Calculated properties

CuTe2Cl, isolated sheet by revPBE+D3(BJ) -> ionization energy 4.9 eV
SbTe4 in #124 by GGA-PBE (remark: doubtful) -> density of states within about 0.2 eV of the Fermi energy 0.358 states/eV per atom
YInN2 in #166 by GW (G0W0@PBE) -> calculated minimum direct energy gap 2.597 eV
SnS in Pnma, -2% uniaxial strain along [001] by GGA-PBEsol -> lattice constant a 11.17 Å, unit-cell parameter b 4.018 Å, lattice parameter c 4.142 Å, crystal density 5.388 g/cm³, mean nearest-neighbor separation 2.621 Å, shortest Sn–X distance (X in the first shell) 2.621 Å; vs experimental value: SnS (Pnma): a = 11.201, b = 3.988, c = 4.332 Å (powder XRD, on the paper's own axes); unstrained SnS (orthorhombic, Pnma): density = 5.2 g/cm³
gamma-H2CdO2, -2% uniaxial strain parallel to [100] by GGA-PBEsol (remark: doubtful) -> shortest O–X distance (X in the first shell) 0.987 Å
bcc elemental iron by GGA-PBEsol -> density of states within about 0.2 eV of the Fermi energy 0.938 states/eV per atom, Fermi-surface average of vF 4.179 10⁵ m/s, spin polarization near the Fermi level 45.52 %, polycrystalline shear modulus in the Voigt-Reuss-Hill approximation 106.2 GPa, Hill-averaged Young's modulus 275.9 GPa, C11 331.8 GPa; vs experimental value: shear modulus = 80.26 GPa (298 K), Young's modulus = 211 GPa (bcc), C11 = 234 GPa (single crystal, 300 K)
BAlN2 in #115 by GW (G0W0@PBE) -> calculated energy gap 4.5 eV
rock-salt aluminium arsenide by GFN1-xTB (tight binding) -> volume 17 Å³/atom; vs experimental value: AlAs (F-43m): volume = 22.67 Å³/atom (diffraction)
Na2Ca6BiSbO12 in R-3 by PBE+D3 -> harmonic average of the effective mass of holes over crystal directions 2.379 m₀
cubic stannic oxide in #205 by HSE06@PBE -> calculated minimum direct energy gap 2.495 eV; vs experimental value: SnO2 (rutile, P42/mnm): band gap = 3.7 eV
Sc2MnS4 in #227, -0.8% uniaxial strain parallel to [001] by GGA-PBE -> crystal density 3.048 g/cm³, mean nearest-neighbor separation 2.455 Å, shortest Sc–X distance (X in the first shell) 2.583 Å, longest Sc–neighbour distance in the first coordination sphere 2.590 Å, average lateral strain 0.341 %; vs experimental value: unstrained Sc2MnS4 (spinel, Fd-3m): density = 3.03 g/cm³
LiPSe2 in #9 by GW (G0W0@PBE) -> calculated energy gap 1.6 eV
wurtzite carborundum, initially wurtzite by PBEsol+D3(BJ) -> bulk modulus 225 GPa; vs experimental value: SiC (cubic, F-43m): bulk modulus = 225 GPa
ZrWGeSi3 in #38, using the TaWGeSi3 cell parameters by GGA-PBE -> calculated energy gap 0.0 eV
ordered ZnS0.4Se0.2Te0.4 in #20 by GGA-PBE -> harmonic average of the effective mass of holes over crystal directions 0.252 m₀, ΔE relative to the Imm2 configuration -1.178 meV per atom
ZnCd2WN4 in #7, +0.75% (001) biaxial strain by GLLB-SC -> harmonic average of the effective mass of holes over crystal directions 1.472 m₀